Simulation summary

When MAX-phase V2GeC is calculated with PBE0, the volume is 11.4 Å³ per atom.

When Sb2O5 in C2/c is calculated with HSE06+D3, the volume is 11.2 Å³ per atom. Experimentally, Sb2O5 (C2/c) has a volume of 11.37 Å³/atom (diffraction).

We ran B3LYP on NaCl-type NaH and found that its volume is 13.9 Å³ per atom. As measured, it has a volume of 14.53 Å³/atom (diffraction).

We ran revPBE on K2ReH9 in P-62m and found that its volume is 13.3 Å³ per atom. Experiment gives it a volume of 12.23 Å³/atom (diffraction).

When rock-salt NbC in Fm-3m is calculated with HSEsol, the volume is 10.9 Å³ per atom. When NbC (Fm-3m) is measured, the volume is 11.16 Å³/atom (diffraction).

When monoclinic Cu2GeS3 in Cc is calculated with SCAN, the volume is 18.2 Å³ per atom.

We ran revPBE+D3 on CeRhAs in Pnma and found that its volume is 18.6 Å³ per atom. Experiment gives CeRhAs (Pnma) a volume of 19.92 Å³/atom (diffraction).

We ran r²SCAN-L on Th7Rh3 in P6_3mc and found that its volume is 27.7 Å³ per atom. When it is measured, the volume is 27.40 Å³/atom (diffraction).

We ran revPBE+D3 on LaIn3 in Pm-3m and found that its volume is 26.1 Å³ per atom.

When spinel CoCr2O4 in Fd-3m is calculated with r²SCAN+D3 (remark: D3 may have made this false), the volume is 10.2 Å³ per atom. As measured, it has a volume of 10.34 Å³/atom (diffraction).

We ran HSE06+D3 on MnPd in Pm-3m and found that its volume is 14.6 Å³ per atom. Measurements on it find a volume of 15.63 Å³/atom (diffraction).

When TaCl3 in C2/m is calculated with revPBE+D3, the volume is 22.4 Å³ per atom. In experiments on TaCl3 (Fd-3m), the volume is 41.17 Å³/atom (diffraction).

When ZnIn2Te4 in I-4 is calculated with HSE06, the volume is 34.3 Å³ per atom.

When rutile MgF2 in P4_2/mnm is calculated with PET-OMat (a learned potential that was trained on PBE), at its own relaxed structure and not DFT's, the volume is 11.4 Å³ per atom. In the lab, it shows a volume of 10.87 Å³/atom (diffraction).

When schreibersite (Fe3P) is calculated with r²SCAN+D3, the volume is 11.2 Å³ per atom.

When Bi4Ge3O12 in I-43d is calculated with PBEsol, the volume is 15.2 Å³ per atom. Measurements on it find a volume of 15.34 Å³/atom (diffraction).

We ran r²SCAN0 on AlB2-type NbB2 in P6/mmm and found that its volume is 9.1 Å³ per atom.

When 3R-CuGaO2 is calculated with HSE06, the volume is 11.0 Å³ per atom. As measured, CuGaO2 (R-3m) has a volume of 11.32 Å³/atom (diffraction).

When MnSiO3 clinopyroxene is calculated with HSEsol, the volume is 11.4 Å³ per atom. In the lab, MnSiO3 (P21/c) shows a volume of 11.39 Å³/atom (diffraction).

We ran r²SCAN+D4 on TmAu3 in Pmmn and found that its volume is 18.9 Å³ per atom. Experiment gives it a volume of 18.83 Å³/atom (diffraction).

We ran SCAN on cubic In2O3 and found that its volume is 13.0 Å³ per atom. Experiment gives it a volume of 12.94 Å³/atom (diffraction).

When C15 LaRh2 in Fd-3m is calculated with PBE, the volume is 19.0 Å³ per atom. In experiments on it, the volume is 18.63 Å³/atom (diffraction).

When NaCl-type CeS is calculated with PET-OMat (a learned potential that was trained on PBE), at its own relaxed structure and not DFT's, the volume is 23.1 Å³ per atom. Measurements on it find a volume of 24.11 Å³/atom (diffraction).

When double perovskite Sr2YbNbO6 is calculated with HSE06+D3, the volume is 13.4 Å³ per atom. Experiment gives it a volume of 13.83 Å³/atom (295 K, diffraction).